DFT results

compound, symmetry, case, lab value, theory, remark, highest optical phonon frequency at Γ [cm-1]
Ge5SiN8, Pm, -, -, DFT-PBE, without LO-TO splitting, 913
GaAl2B2N5, R3m, "uniaxial strain ∥ [0001]: -3.6%, transverse dimensions constant", -, DFT-PBE, without LO-TO splitting, 1197
Ga3AlAs4, P3m1, +0.75% [0001] uniaxial strain, -, GFN1-xTB (tight binding), without LO-TO splitting, 324
Hf3Zr2Se10, P-3m1, (0001) in-plane biaxial strain of +0.5%, -, PBE+D3(BJ), without LO-TO splitting, 260
YbMg2SbBi, P3m1, -1.5% uniaxial strain along [0001], -, SevenNet-l3i5 (machine-learned potential), without LO-TO splitting, 211
In4As3P, P-43m, -, -, GFN1-xTB (tight binding), without LO-TO splitting, 320
SiO2, P6222, -3% biaxial strain in the (10-10) plane, "unstrained SiO2 (rutile (stishovite), P42/mnm): highest zone-centre phonon 967 cm⁻¹ (Raman scattering)", Vashishta (force field), without LO-TO splitting, 675
MoSeTe, R3m, -, -, vdW-DF2, without LO-TO splitting, 280
tetragonal BiOCl, -, -, -, PET-OMat-S+D3(BJ) (machine-learned potential), without LO-TO splitting, 483
SrAuAs, P63/mmc, -, -, DFT-PBE, without LO-TO splitting, 151
PbSi5N8, Pm, -, -, PET-OMat-S (machine-learned potential), without LO-TO splitting, 981
CdGa2S4, Fd-3m, -, "CdGa2S4 (I-4): highest zone-centre phonon 363 cm⁻¹ (single crystal, room-temperature Raman)", DFT-PBEsol, without LO-TO splitting, 391
GeSb2S4, I-4m2, -, -, RPBE, without LO-TO splitting, 215
HfSSe, P2/m, (100) in-plane biaxial strain of +1.5%, -, PBE+D3(BJ), without LO-TO splitting, 304
NiTi, P21/m, (010) in-plane biaxial strain of -4.5%, -, MEAM (force field), doubtful: it relaxed to a cell whose proportions differ from the given one's by over 8%; without LO-TO splitting, 313
IrCo7Si4, Pmm2, -, -, PET-OMat-S (machine-learned potential), without LO-TO splitting, 433
CsSnI2Br, P4/mmm, "+2.4% (001) biaxial strain, out-of-plane dimension fixed", -, MACE-MPA-0+D3(BJ) (machine-learned potential), without LO-TO splitting, 49
Ga3AsSb2, I-4m2, -, -, PBEsol+D3(BJ), without LO-TO splitting, 251
SrPbSn2O6, I-42m, -, -, DFT-PBE, without LO-TO splitting, 697
K2Se, P63/mmc, at 0.5 GPa, -, PET-OMAD-S (machine-learned potential), without LO-TO splitting, 176
Ge3Si5, Amm2, -2.4% uniaxial strain along [010], -, DFT (r2SCAN), without LO-TO splitting, 490
Mg2ZnO3, P-3m1, +2% biaxial strain in the (0001) plane, -, DFT-PBEsol, without LO-TO splitting, 593
SnGe, F-43m, 3 GPa, -, GFN1-xTB (tight binding), without LO-TO splitting, 245
Co2NiSi6, P-3m1, (0001) in-plane biaxial strain of -1.2%, -, GFN1-xTB (tight binding), without LO-TO splitting, 373
CuTe2I, -, 2D sheet, -, PET-MAD-S 1.6 (machine-learned potential), without LO-TO splitting, 190
GaAlP2, P3m1, -, -, DFT-PBEsol, without LO-TO splitting, 444
Cs2PdBr3Cl, Amm2, -, -, optB88-vdW, without LO-TO splitting, 282
InScAl2N4, P3m1, -, -, DFT-PBE, without LO-TO splitting, 736
Ti3Mn, Pm-3m, -, -, SevenNet-0 (machine-learned potential), without LO-TO splitting, 190
PtGa4, Ccce, -, -, PET-MAD-S 1.6 (machine-learned potential), doubtful: it relaxed to a cell whose proportions differ from the given one's by over 8%; without LO-TO splitting, 242
Al2TeSe, R3m, -, -, PET-OMAD-S+D3(BJ) (machine-learned potential), without LO-TO splitting, 440
HfSnO4, Cmmm, (001) in-plane biaxial strain of +3%, -, DFT-PBEsol, without LO-TO splitting, 710